Computed values

When CoPd8 (I4/mmm) is calculated with DFT-r2SCAN, the shear modulus is 65 GPa and the Young's modulus is 174 GPa.

We ran r2SCAN+rVV10 on monoclinic gallium monotelluride and found that its shear modulus is 15 GPa and its Young's modulus is 37 GPa.

We ran r2SCAN+rVV10 on HfOS (P213) and found that its shear modulus is 66 GPa and its Young's modulus is 173 GPa.

We ran DFT-r2SCAN on Sr2AuN (Cmcm) and found that its shear modulus is 25 GPa and its Young's modulus is 64 GPa.

We ran DFT-r2SCAN on hexagonal zinc monoselenide and found that its shear modulus is 30 GPa and its Young's modulus is 77 GPa. In experiments on ZnSe (F-43m), the shear modulus is 29.1 GPa and the Young's modulus is 70.3 GPa (polycrystal, CVD).

When ZnNi2O4 (I41/a) is calculated with r2SCAN+U, the shear modulus is 69 GPa and the Young's modulus is 185 GPa.

We ran DFT-r2SCAN on Ba3NiSb2O9 (P63/mmc) and found that its shear modulus is 55 GPa and its Young's modulus is 142 GPa.

We ran DFT-r2SCAN on ScPd6Bi (P4/mmm) and found that its shear modulus is 57 GPa and its Young's modulus is 151 GPa.